DFT results

Q: What does HSE06 hybrid DFT give for Mg4IrPdIn2 (P-6m2)?
A: The average volume per atom is 19.6 Å3/atom.

Task: estimate the OFR2 result for AlBiS2 (P2/c).
Answer: average volume per atom 21.6 Å3/atom

Q: What does GFN1-xTB (tight binding) give for GaAl2As3 (C2221)?
A: The average volume per atom is 22.4 Å3/atom.

Task: estimate the r2SCAN meta-GGA result for V2MoRuN2 (C2).
Answer: average volume per atom 11.0 Å3/atom

Q: What does PET-MAD-S 1.6 (machine-learned potential) give for Au2HgSnS3Te (Cm)?
A: The average volume per atom is 26.8 Å3/atom.

Task: estimate the r2SCAN meta-GGA result for Zr2ZnAl3 (R-3m).
Answer: average volume per atom 17.3 Å3/atom

Task: estimate the SevenNet-l3i5 (machine-learned potential) result for perovskite bismuth indate (Pna21) ((001)-plane biaxial strain: +1.2%).
Answer: average volume per atom 14.7 Å3/atom
In experiments on unstrained BiInO3 (Pna21), the volume is 13.99 Å³/atom (diffraction).

Task: estimate the HSE06 hybrid DFT result for BaPtZn2 (R-3m).
Answer: average volume per atom 24.4 Å3/atom

Q: What does DFT-LDA give for NbMo2W (P4/mmm)?
A: The average volume per atom is 15.5 Å3/atom.

Task: estimate the r²SCAN+SOC result for PtZn2Ga (P63/mmc).
Answer: average volume per atom 15.6 Å3/atom

Task: estimate the SevenNet-0 (machine-learned potential) result for AlGa3N3As (Cm).
Answer: average volume per atom 14.2 Å3/atom

Task: estimate the DFT-LDA result for MgHgTeSe (Cm).
Answer: average volume per atom 29.8 Å3/atom

Task: estimate the PET-OMAD-S+D3(BJ) (machine-learned potential) result for aluminum tetraoxycarbide (Al4CO4) (Cmc21) ((001)-plane biaxial strain: +0.5%).
Answer: average volume per atom 12.4 Å3/atom
In the lab, unstrained Al4CO4 (Cmc21) shows a volume of 12.46 Å³/atom (diffraction).

Task: estimate the r²SCAN+rVV10 result for HPbSeCl (C2/m).
Answer: average volume per atom 24.3 Å3/atom

Task: estimate the rVV10 result for GaAlTeS2 (Cmc21).
Answer: average volume per atom 23.6 Å3/atom

Q: What does HSE06 hybrid DFT give for SrCaMg4Ga2Sn2 (Amm2)?
A: The average volume per atom is 25.4 Å3/atom.

Task: estimate the EAM (force field) result for niobium (Nb) (Fddd) ((010)-plane biaxial strain: -0.75%).
Answer: average volume per atom 18.2 Å3/atom
Experiment gives unstrained Nb (Im-3m) a volume of 17.98 Å³/atom (diffraction).

Task: estimate the HSE06 hybrid DFT result for LaCoAl5 (P4/mmm) (under 6 GPa pressure).
Answer: average volume per atom 17.3 Å3/atom

Q: What does GGA-PBEsol give for Ag2Al (Cmcm)?
A: The average volume per atom is 16.1 Å3/atom.

Q: What does r²SCAN+SOC give for LuCuGe (P63mc)?
A: The average volume per atom is 17.6 Å3/atom.

Task: estimate the r2SCAN meta-GGA result for Pb3GeSn2S2Se4 (Amm2).
Answer: average volume per atom 27.2 Å3/atom

Task: estimate the HSE06 hybrid DFT result for WRu2Ni (P4/mmm).
Answer: average volume per atom 13.1 Å3/atom

Task: estimate the HSE06 hybrid DFT result for Hf2NbV5S12 (P1).
Answer: average volume per atom 19.8 Å3/atom

Q: What does HSE06+D3(BJ) give for Sb2Se2Te (R-3m) (-3% axial strain in the [11-20] direction)?
A: The average volume per atom is 26.5 Å3/atom.
When unstrained Sb2Se2Te (R3m) is measured, the volume is 28.79 Å³/atom (diffraction).

Task: estimate the MS-PBEl result for Ba2AgMg (Amm2).
Answer: average volume per atom 41.6 Å3/atom

Task: estimate the PET-OMat-S (machine-learned potential) result for zinc cyanamide (ZnCN2) (C2/m).
Answer: average volume per atom 11.0 Å3/atom
When ZnCN2 (I-42d) is measured, the volume is 13.16 Å³/atom (293 K, diffraction).

Task: estimate the AM05 result for lithium orthotantalate (Li3TaO4) (I-42m).
Answer: average volume per atom 11.6 Å3/atom
As measured, Li3TaO4 (C2/c) has a volume of 9.43 Å³/atom (293 K, diffraction).

Q: What does rVV10 give for Bi2Sb2S3Te3 (R-3m)?
A: The average volume per atom is 30.2 Å3/atom.

Q: What does GGA-PBEsol give for Mg4ZnCd3Hg4 (P-43m)?
A: The average volume per atom is 23.1 Å3/atom.

Q: What does PET-OMat-S (machine-learned potential) give for chalcopyrite copper indium diselenide (I-42d) ((110)-plane biaxial strain: +1.6%)?
A: The average volume per atom is 25.8 Å3/atom.
Experimentally, unstrained CuInSe2 (I-42d) has a volume of 24.24 Å³/atom (diffraction).

Q: What does HSE06 hybrid DFT give for TaNbW10 (P-1)?
A: The average volume per atom is 16.1 Å3/atom.

Task: estimate the HSEsol result for Ta2NbRu6Pt3 (C2/m) (under 2 GPa pressure).
Answer: average volume per atom 14.2 Å3/atom